HSE06 run on yttrium scandium niobium germanide YScNb2Ge2 (P4mm, No. 99), neutral Ge-site vacancy (next to 4 Nb, 1 Sc and 4 Y), 24-atom cell finished: average DOS within approximately ±0.4 eV of the Fermi level = 0.677 states/eV per atom
PBEsol run on Zr2TaNbNi4Ge8 (I4mm, No. 107) finished: E_f = -0.5 eV/atom
r2SCAN+SOC run on Mg3PtAl3Ge2 (P-62m) finished: cell volume per atom = 17 Å^3/atom
HSEsol run on Hf2CrN3 (Immm), (001) surface, 4.6 Å film finished: highest spin moment of any atom = 2.627 Bohr magnetons
rev-vdW-DF2 run on ordered PbS0.2Te0.8(010) surface (C2/m, No. 12), 4.5 Å film finished: electron affinity χ = 3.5 eV
TPSS run on 2H-Ge finished: cell volume per atom = 24 Å^3/atom; vs experiment: Ge (Fd-3m): volume = 22.63 Å³/atom (diffraction)
r²SCAN run on strontium tantalum vanadium oxide SrTa2V2O11 (Cm, No. 8), Zr atom occupying a vanadium lattice site (site 2 of 2), 1 in 4 finished: energy of substitution = 0.5 eV
revTPSS run on TiAl3Ir4Co16 (P-43m) (remark: doubtful) finished: total magnetic moment per atom = 1.1 μB per atom